DFT results

Compound	Symmetry	lab value	Theory	Mean atomic volume [Å³ per atom]
MnGe2	I4/mcm	-	r2SCAN meta-GGA	15
Ca3Ga2P4	C2/c	-	r2SCAN meta-GGA	22
ordered ZnSn0.5Ge0.5N2	Pmn21	-	r2SCAN meta-GGA	12
Cd4TeSe2S	I-42m	-	r2SCAN+rVV10	29
Cs5K4Au	I4/m	-	r2SCAN meta-GGA	95
Cu6AgGa6	Immm	-	r2SCAN meta-GGA	14
BaHgS2	Pmc21	volume = 27.86 Å³/atom (296 K, diffraction)	r2SCAN+rVV10	28
Li5ScO4	P2/m	-	r2SCAN meta-GGA	9
ordered YSe0.8S0.2	I4/mmm	-	r2SCAN+rVV10	23
MgBeSn2Sb4	I-4	-	r2SCAN+rVV10	31
BiO(IO3)	Pca21	volume = 14.96 Å³/atom (296 K, diffraction)	r2SCAN+D4	15
K4SnO4	P-1	volume = 19.83 Å³/atom (diffraction)	r2SCAN meta-GGA	20
CoNbO4	C2/m	volume = 11.76 Å³/atom (diffraction)	r2SCAN+U	12
o-YMnO3	-	YMnO3 (P63cm): volume = 12.49 Å³/atom (diffraction)	r2SCAN+U	11
LiTaSiO5	P21/c	volume = 11.91 Å³/atom (diffraction)	r2SCAN meta-GGA	12
Sc3Te4	Cmmm	-	r2SCAN meta-GGA	29